Simulation summary

Q: What does MACE-MPA-0 (machine-learned potential) give for ordered TaAs0.5P0.5 [Imm2] (-2% biaxial strain in the (001) plane)?
A: The average volume per atom is 16 Å³/atom.

Task: estimate the SevenNet-l3i5 (machine-learned potential) result for Cd2MgO6Zn3 [R3].
Answer: average volume per atom 14 Å³/atom

Q: What does PW91 give for GaInN4Sc2 [Pmm2]?
A: The average volume per atom is 11 Å³/atom.

Task: estimate the PBE result for cubic Cl3CsHg.
Answer: average volume per atom 32 Å³/atom
In the lab, Cl3CsHg (Pm-3m) shows a volume of 32.20 Å³/atom (diffraction).

Q: What does PBE give for BeCdP4Si2 [I-4] (at 16 GPa)?
A: The average volume per atom is 17 Å³/atom.

Q: What does PBEsol give for Ta2O5 [C2/m] (started as C2)?
A: The average volume per atom is 18 Å³/atom.
Experiment gives Ta2O5 (Pmmm) a volume of 12.73 Å³/atom (diffraction).

Task: estimate the PET-OMat-S (machine-learned potential) result for O9Pb3SnTi2 [Cmmm].
Answer: average volume per atom 13 Å³/atom

Q: What does PBEsol give for AsBiO4Y4 [C2/m] (-3% uniaxial strain along [010])?
A: The average volume per atom is 18 Å³/atom.

Task: estimate the r²SCAN result for Mg6SeTe5 [Cmmm] (+1.6% biaxial strain in the (001) plane).
Answer: average volume per atom 26 Å³/atom

Q: What does rSCAN give for GaAlN2 [P-6m2]?
A: The average volume per atom is 11 Å³/atom.

Task: estimate the PBE+D3(BJ) result for Cd2Hg2STe3 [Pm] (+1.2% biaxial strain in the (100) plane).
Answer: average volume per atom 33 Å³/atom

Q: What does LAK give for MoNb [Cmm2]?
A: The average volume per atom is 18 Å³/atom.

Task: estimate the PBE result for sodium yttrium chloride (Na3YCl6) [R-3].
Answer: average volume per atom 28 Å³/atom
Measurements on Na3YCl6 (P21/c) find a volume of 25.23 Å³/atom (293 K, diffraction).

Q: What does LDA give for AlB3N4 [P3m1]?
A: The average volume per atom is 7 Å³/atom.

Q: What does PBE+D3 give for C5PbSi4 [R3m]?
A: The average volume per atom is 12 Å³/atom.

Q: What does PBEsol give for cadmium diphosphide (CdP2) [I4122]?
A: The average volume per atom is 22 Å³/atom.
As measured, CdP2 (Pna21) has a volume of 23.07 Å³/atom (diffraction).

Task: estimate the r²SCAN+rVV10 result for LiPd2Sn [Fm-3m].
Answer: average volume per atom 15 Å³/atom
Experimentally, LiPd2Sn (Fm-3m) has a volume of 15.36 Å³/atom (diffraction).

Q: What does PET-OMat-S (machine-learned potential) give for GeBiSbS4 [I-4m2]?
A: The average volume per atom is 24 Å³/atom.

Q: What does PBEsol give for HfN4Nb2Ta [P4/mmm]?
A: The average volume per atom is 11 Å³/atom.

Task: estimate the LDA result for Pb3HfSn2O9 [Cmmm].
Answer: average volume per atom 13 Å³/atom

Task: estimate the PET-OMat-S (machine-learned potential) result for KNiPS4 [P42/mnm] (+2% biaxial strain in the (001) plane).
Answer: average volume per atom 29 Å³/atom

Task: estimate the PBEsol result for N2VW [Amm2] (+1.5% uniaxial strain along [001]).
Answer: average volume per atom 9 Å³/atom

Task: estimate the PBEsol result for PbZn5Se3Te3 [P3m1].
Answer: average volume per atom 27 Å³/atom

Q: What does rigid-ion Morse (force field) give for BaO6SrZr2 [Fm-3m] (at 16 GPa)?
A: The average volume per atom is 14 Å³/atom.

Q: What does MACE-MPA-0 (machine-learned potential) give for Ge4IrNiPd2 [Pm]?
A: The average volume per atom is 16 Å³/atom.

Q: What does MACE-MPA-0 (machine-learned potential) give for TiSiO4 [C2] (+1.5% uniaxial strain along [001])?
A: The average volume per atom is 19 Å³/atom.

Q: What does MACE-MPA-0 (machine-learned potential) give for CaSrZr2O6 [Amm2]?
A: The average volume per atom is 15 Å³/atom.

Q: What does r²SCAN give for BIn2N3 [P63mc]?
A: The average volume per atom is 12 Å³/atom.

Task: estimate the PBEsol result for NbOTe [Pmn21] (at 10 GPa).
Answer: average volume per atom 16 Å³/atom

Task: estimate the r²SCAN result for HfVS4 [P21/m].
Answer: average volume per atom 18 Å³/atom

Task: estimate the PBE result for alpha-tungstia [P4/nmm] (-4.5% biaxial strain in the (110) plane).
Answer: average volume per atom 13 Å³/atom
In experiments on unstrained WO3 (P4/nmm), the volume is 13.83 Å³/atom (diffraction).

Q: What does PBEsol give for ordered W0.75Mo0.25 [P2/m] (-1.5% uniaxial strain along [100])?
A: The average volume per atom is 16 Å³/atom.